Nb₂CP MAX phase was studied in r²SCAN, where its density equals 6.952 g/cm³, its mean distance to the nearest neighbour equals 2.316 Å, its lattice constant a equals 3.306 Å, its lattice constant c equals 11.55 Å and its mean distance from the P site to its 6 nearest neighbours equals 2.582 Å. Experiment gives Nb2CP (P63/mmc) a density of 7.09 g/cm³ (theoretical density from lattice parameters) and a = 3.287, c = 11.553 Å (293 K, powder XRD). Si2CO6 in C2 (-1% uniaxial strain along [010]) was studied in GGA-PBE, where its lattice constant a equals 7.682 Å, its lattice constant b equals 4.831 Å, its lattice constant c equals 5.161 Å, its density equals 2.847 g/cm³, its mean distance to the nearest neighbour equals 1.494 Å and its shortest distance from O to its first shell of neighbours equals 1.395 Å. ordered Mg₀.₂₅Cd₀.₂₅Zn₀.₅S in #156 (+1.5% biaxial strain in the (0001) plane) was studied in r²SCAN, where its mean electron effective mass equals 0.20 electron masses. Cr₂In in #139 was studied in LAK, where its calculated band gap equals 0.0 eV.